hexagonal InGaO3 in No. 194, uniaxial strain ε = +0.5% along [0001] / PBEsol / unit-cell parameter a 3.324 Å / unit-cell edge length c 12.12 Å / calculated density 6.659 g/cm3 / mean nearest-neighbour (NN) spacing 1.994 Å / shortest In–X distance (X in the first shell) 2.193 Å / longest In–X distance (X = first-shell neighbor) 2.193 Å; vs expt.: unstrained InGaO3 (P63/mmc): a = 3.31, c = 12.039 Å (database record of J. Inorg. Nucl. Chem. 30)
Cu3Au3Sn2 in No. 187 / PBE / density of states within about 0.2 eV of the Fermi energy 0.267 states/eV per atom
La2Ag4MgCd in No. 123 / r2SCAN (remark: without LO-TO splitting) / top zone-centre optical mode 178 cm-1
Ce2SnSiO8 in I-4m2, -2% biaxial strain in the (110) plane / PBE / atomic volume 14 A^3/atom
LiAsO2 in P4mm / PBE+D3(BJ) / calculated density 4.018 g/cm3 / mean nearest-neighbour (NN) spacing 1.923 Å / unit-cell parameter a 3.641 Å / unit-cell edge length c 3.550 Å / ⟨d_NN⟩ (As site, 4-fold coordination) 1.974 Å
Sn2SSe3, sheet / PBE (remark: doubtful) / CBM depth below vacuum 5.4 eV
ordered Sn0.5Ge0.5O2 in No. 14 / rigid-ion Morse (force field) / atomic volume 10 A^3/atom
SnAsGe2 in No. 25 / PBEsol / unit-cell parameter a 5.361 Å / b-axis length 5.383 Å / unit-cell edge length c 2.887 Å / calculated density 6.755 g/cm3 / mean nearest-neighbour (NN) spacing 2.756 Å / shortest Ge–X distance (X in the first shell) 2.733 Å
B1 lead(II) sulfide, [001] axis strained by +2.4%, remaining dimensions unchanged / GLLB-SC / CBM effective mass 0.20 m_e; vs expt.: PbS (Fm-3m): electron mass = 0.16 m_e (300 K, n-type, 1-17e17 cm-3, apparent Faraday mass assuming spherical energy surfaces, Faraday rotation)
cubic diamond (carbon) / LDA / unit-cell parameter a 3.533 Å / calculated density 3.619 g/cm3 / mean nearest-neighbour (NN) spacing 1.530 Å; vs expt.: a = 3.57 Å (diamond, experimental reference value), density = 3.52 g/cm³ (diamond, natural)
HgZn2Sn3P6 in No. 115, (110) biaxial strain, ε_∥ = +2%, ε_⊥ = 0 / PW91 / E(ε) − E(0) 7.931 meV atom⁻¹ / average in-plane normal stress (+ tensile, − compressive) 2.495 GPa
Au2PbP2 in Cmcm / PET-MAD-S 1.6 (machine-learned potential) / E_f -0.2 eV/atom
WVSi2 in Pmc21 / SevenNet-0 (machine-learned potential) / E_f -0.4 eV/atom
Bi4AsO4I in No. 12 / r2SCAN / unit-cell parameter a 13.02 Å / b-axis length 3.916 Å / unit-cell edge length c 8.254 Å / calculated density 8.984 g/cm3 / mean nearest-neighbour (NN) spacing 2.423 Å / β (conventional cell) 104.6 degrees
Nb2Se5 in Pbam / PBEsol / atomic volume 28 A^3/atom
Cd5Ga3 in C2/m, on the lattice of Tl5Ga3 / PBEsol / mean nearest-neighbour (NN) spacing 3.121 Å / ⟨d_NN⟩ (Cd site, 12-fold coordination) 3.275 Å